First-principles data

Q: What does LDA give for a (100) thin film of aluminum antimonide AlSb (ca. 14 Å thick, outermost antimony exchanged for arsenic) (remark: doubtful)?
A: The density of states within about 0.2 eV of the Fermi level is 0.412 states/eV per atom.

Q: What does HSE06 give for a freestanding sheet of Bi₂Te₂Se?
A: The calculated band gap is 1.4 eV.

Q: What does MACE-MPA-0+D3(BJ) (machine-learned potential) give for Ga₃AsP₂ (No. 36)?
A: The volume is 21 Å³ per atom.

Q: What does PBEsol give for delafossite InCuO₂ (No. 166)?
A: The lattice constant a is 3.310 Å, the lattice constant c is 17.31 Å, the density is 6.381 g/cm³, the mean distance to the nearest neighbour is 1.915 Å and the mean distance from In to its 6 nearest neighbours is 2.185 Å.
Experimentally, it has a = 3.292, c = 17.388 Å (diffraction).

Q: What does r2SCAN+rVV10 give for a neutral N interstitial (Nᵢ) in Rh-Al compound RhAl₂ (No. 123) (24-atom cell, Al-rich growth conditions) (remark: doubtful: it includes the strain energy of another functional's geometry)?
A: The formation energy is -1.4 eV.

Task: estimate the EAM (force field) result for the (1 0 0) face of ordered W₀.₆Mo₀.₄ (No. 12) (19.5 Å thick layer).
Answer: surface energy 3.0 J/m²

Q: What does PET-OMat-S (machine-learned potential) give for a neutral W-on-Se antisite (WSe) (next to 3 Mo) in ordered W₀.₅Mo₀.₅Se₂ (No. 187) (relative to the pure elements, supercell of 24 atoms) (remark: doubtful: it includes the strain energy of another functional's geometry)?
A: The formation energy is 5.4 eV.

Q: What does r²SCAN give for a neutral C vacancy defect (VC) (site 3 of 3) in hafnium carbide Hf₈C₅ (No. 166) (cell size N_atoms = 26)?
A: The density of states within about 0.4 eV of the Fermi level is 0.427 states/eV per atom.

Task: estimate the LDA (VWN) result for Fe3Sn (P63/mmc).
Answer: density of states within about 0.2 eV of the Fermi level 0.737 states/eV per atom, spin polarisation near the Fermi level -20.27 % and largest spin moment on one atom 2.143 μB
In the lab, it shows an ordered moment of 2.27 μB (D0_19, for Fe, 77 K).

Task: estimate the PET-OMAD-S (machine-learned potential) result for the (0 1 0) face of ordered Sc₀.₇₅Al₀.₂₅N (No. 12) (7.7 Å thick layer).
Answer: surface energy 2.8 J/m²

Task: estimate the PBE result for the (1 1 0) face of SnSeS (No. 74) (8.0 Å thick layer).
Answer: electron affinity 5.0 eV

Q: What does MACE-MPA-0 (machine-learned potential) give for the (0 0 1) face of diamond cubic Si (H-passivated thin film, t = 8.2 Å)?
A: The surface energy relative to the bulk and H2 molecules is 0.541 J/m².